Calculated properties

Sr₃FeRhO₆ in R3̄c | r2SCAN | shear modulus: 68 GPa | Young's modulus: 173 GPa
Ag2CdSiS4 in I-42m, Cu on Ag's site | r2SCAN, against HSE06's band edges | defect's donor level, below the conduction-band bottom: 1.91 eV | defect's deepest level, from the nearer band edge: 0.19 eV | peak of the defect's emission: 1.72 eV | defect's classical barrier to capture: 3.90 eV
Nb4O5 in P42/nmc | BEEF-vdW | density: 6.87 g/cm³ | energy above competing phases: 44 meV/atom | states at Fermi level: 0.30 per eV per atom
PtGe₄ in Ccce, (010) surface | r2SCAN | surface energy: 0.49 J/m²
GaO in Imm2, interstitial Ga | the study of a defect (r2SCAN, against HSE06's band edges) | defect's formation energy in mid-gap, under the growth that favours it: 1.67 eV | interstitial's formation energy in mid-gap, from its element: 1.67 eV
Zr₂TiSnO₈ in P2, (010) surface | r2SCAN | surface energy: 1.36 J/m²
La4ZrN4 in R-3m, (0001) surface | r2SCAN | surface energy: 0.60 J/m²
LuAuO₂ in R3̄m | HSE06 | calculated band gap: 3.52 eV
Cd₂ZnSe₃ in Imm2 | HSE06 | calculated least direct gap: 1.71 eV; vs measured: Cd2ZnSe3 (alloy, P63mc): band gap = 1.99 eV (295 K, photoluminescence)
ThCu₂Ge₂ in I4/mmm | r2SCAN | magnetic moment: 0.00 μB per atom
In₂₇SbP₂₆ in F4̄3m | r2SCAN+rVV10 | volume: 25.8 Å³ per atom
CuNiV₄O₁₂ in C2 | HSE06 | volume: 13.2 Å³ per atom
Zn2SiO4-III in Pnma | r2SCAN+rVV10 | shear modulus: 36 GPa | Young's modulus: 95 GPa
SnO in Cmce | G0W0@r2SCAN | calculated band gap by G0W0: 2.38 eV; vs measured: SnO (P4/nmm): band gap = 0.7 eV
NaPtCu in Imma | r2SCAN+rVV10 | magnetic moment: 0.00 μB per atom
La₉Ni₅O₁₉ in Fmm2, Coᵢ | r2SCAN+U (remark: with the framework broken) | binding energy of one added Co atom: 1.26 eV
Rb₂Cu₂SnTe₄ in Fmm2 | r2SCAN+rVV10 | formation energy: -0.57 eV per atom
MnCoAl₅ in P4/mmm, (100) surface | r2SCAN | surface energy: 1.54 J/m²
CuMg₂Nb₂O₈ in C2/c | r2SCAN | calculated band gap: 1.28 eV
Nb₅V₂ in I4/mmm, (105) surface | PBEsol | work function: 4.49 eV
La₂Ag₂Zn₁₅ in R3̄m | r2SCAN | shear modulus: 44 GPa | Young's modulus: 114 GPa
double perovskite Ca₃WO₆ | a fit to the RPA's screening (on r2SCAN's bands) | inverse range of the screening: 1.41 Å⁻¹
RaTaO₂N in P4/mmm | HSE06 | calculated least direct gap: 1.49 eV | calculated band gap with spin-orbit coupling: 0.95 eV
TmNi₃As₂ in Pmmn | r2SCAN+rVV10 | formation energy: -0.79 eV per atom